PtSb2 (space group P-3m1), (11-20) surface, 9.8 Å film by GGA-PBEsol => D(E) averaged from about 0.2 eV below to about 0.2 eV above E_F 0.597 states/eV per atom
hexagonal diamond (C), (10-10) face, 13.1 Å film, hydrogen-capped by vdW-DF => conduction band minimum below the vacuum level 0.43 eV
Fe7Co (space group Im-3m) by GGA-PBE => D(E) averaged from about 0.4 eV below to about 0.4 eV above E_F 0.780 states/eV per atom, spin polarization near E_F 12.51 %, highest spin moment of any atom 2.443 Bohr magnetons
Ge4SSeTe2 (space group Pm), Bi substituting for Se, 1 in 4 by PET-OMAD-S (machine-learned potential) => substitutional energy 1.06 eV
GeSi3C3Sn(11-20) slab (space group P3m1), 8.4 Å film by optB88-vdW => D(E) averaged from about 0.2 eV below to about 0.2 eV above E_F 0.225 states/eV per atom
fluorite-type CoSi2 (space group Fm-3m), neutral H_i, 24-atom cell by GGA-PBEsol => D(E) averaged from about 0.4 eV below to about 0.4 eV above E_F 0.308 states/eV per atom
HfTiO4(110) slab (space group I41md), 4.7 Å film by PBEsol+U => conduction band minimum below the vacuum level 3.85 eV
tetragonal LaC2 (space group I4/mmm), (110) surface, 11.0 Å film by r²SCAN => D(E) averaged from about 0.2 eV below to about 0.2 eV above E_F 0.348 states/eV per atom
BiInSe3 (space group R3m), 2D form, 2 layers by PET-MAD-S 1.6+D3(BJ) (machine-learned potential) => energy of cleavage 0.39 J m-2
CsCl, thin (110)-oriented layer, about 8 Å thick, with Tl for the outermost Cs by r²SCAN => IP 6.33 eV
InGa2AsSb2(11-20) slab (space group P3m1), 6.5 Å film by GGA-PBEsol => surface energy γ 0.57 J m-2
SrCd2Sb2, thin (11-20)-oriented layer, about 9 Å thick, with As for the outermost Sb by GGA-PBEsol => IP 3.77 eV
In2NSb(11-20) slab (space group R3m), 5.8 Å film by GGA-PBEsol => mean NN distance 2.309 Å, distance between the top and bottom atomic planes of the slab 5.066 Å, separation of the closest pair of atoms 2.092 Å
WMoSi4, thin (100)-oriented layer, about 8 Å thick ({001} on the underlying tetragonal axes), with As for the outermost Si by GGA-PBE => D(E) averaged from about 0.2 eV below to about 0.2 eV above E_F 0.716 states/eV per atom
NbMoS4, sheet, under -1% of biaxial strain in its plane by revPBE (remark: doubtful) => D(E) averaged from about 0.4 eV below to about 0.4 eV above E_F 0.477 states/eV per atom
InGa3Al2P2As4 (space group Pm) by GGA-PBEsol => harmonic average of the effective mass of holes over crystal directions 0.136 m0, energy relative to the composition-weighted average of Ga2AlPAs2 and In2AlPAs2 in their Pm forms 0.290 meV atom⁻¹
cubic Rb2S(111) slab, 18.1 Å film by r²SCAN => mean NN distance 3.364 Å, distance between the top and bottom atomic planes of the slab 15.72 Å, separation of the closest pair of atoms 3.361 Å
SiO2 (space group P6322), B_Si, 1 in 12 by GGA-PBEsol => cell length a 4.992 Å, lattice parameter c 8.499 Å, ⟨d_NN⟩ (dopant site, 4-fold coordination) 1.452 Å, relative change in volume per atom -3.781 %
C11b MoSi2 by LDA => volume per atom 13.1 Å³/atom [experiment: volume 13.42 Å³/atom (diffraction)]
alpha-SnO (space group P4/nmm), Sb substituting for Sn, 1 in 16 by PBE+D3(BJ) => cell length a 3.827 Å, lattice parameter c 4.673 Å, ⟨d_NN⟩ (dopant site, 4-fold coordination) 2.123 Å, relative change in volume per atom -1.958 %
3C-AlN by HSE06@PBE => computed electronic band gap 4.61 eV [experiment: band gap 5.4 eV (zincblende, indirect)]
GeSi2C2Sn (space group P3m1) by GGA-PBE => D(E) averaged from about 0.4 eV below to about 0.4 eV above E_F 0.113 states/eV per atom
PdNiSi2(010) slab (space group Pmc21), 5.8 Å film by GGA-PBEsol => surface energy γ 2.02 J m-2
InGaSbP (space group Cm) by HSE (remark: doubtful: it includes the strain energy of another functional's geometry) => energy relative to the composition-weighted average of InGaSb2 and InGaP2 in their P3m1 forms 6.628 meV atom⁻¹
WHf3Se8 (space group Pmm2), As_Se (site 4 of 4), 1 in 16 by rVV10 => D(E) averaged from about 0.4 eV below to about 0.4 eV above E_F 0.447 states/eV per atom
TiW6 (space group C2/m) by EAM (force field) => Hill-averaged shear modulus G_H 133.7 GPa, Hill-averaged Young's modulus 342.2 GPa, Poisson's ratio (Voigt–Reuss–Hill average) 0.280, longitudinal sound speed in the polycrystalline material 5.080 km/s, transverse acoustic velocity v_T in polycrystalline form 2.811 km/s, elastic Debye temperature θ_D 369.0 K
In3AlGa2N6 (space group P31m) by AM05 => electron band mass 0.10 m0
HfSTe (space group P-6m2) by PBE+D3(BJ) => cell length a 3.612 Å, lattice parameter c 13.00 Å
ZnO, (10-10) film, about 11 Å thick, with Mg for the outermost Zn by GGA-PBE => IP 5.13 eV
Sb2SeTe2 (space group R3m), 2D form, 1 layer by LDA => energy of cleavage 0.36 J m-2
Al3P2As (space group P3m1) by LDA (remark: doubtful: it includes the strain energy of another functional's geometry) => ΔE_f -0.58 eV/atom
Cs2S3 (space group Cc) by r2SCAN+D3(BJ) => computed largest gap near E_F 1.718 eV, computed electronic gap between occupied and empty levels 1.718 eV